{"formula": "Hg2ZnI2Br4", "sg": "C222", "xc": "r2SCAN+rVV10", "magnetic moment per atom [μB/atom]": 0.00}
{"formula": "Li5Al3Si2P2", "sg": "P42/nmc", "xc": "HSE06", "formation energy [eV per atom]": -0.52}
{"formula": "C15 LuAl2", "xc": "r2SCAN", "ρ [g/cm³]": 6.65, "signed distance to the hull of all other phases (positive above) [meV/atom]": -87, "cohesion energy [eV per atom]": 4.38, "DOS at the Fermi level [per eV per atom]": 0.56, "experimental value": "density 6.552 g/cm³ (X-ray density)"}
{"formula": "K3SbS4", "sg": "I-43m", "xc": "r2SCAN+rVV10", "remark": "without LO-TO splitting", "highest Γ-point phonon frequency [1/cm]": 357, "experimental value": "K3SbS4 (Cmc21): highest zone-centre phonon 390 cm⁻¹ (powder, Raman)"}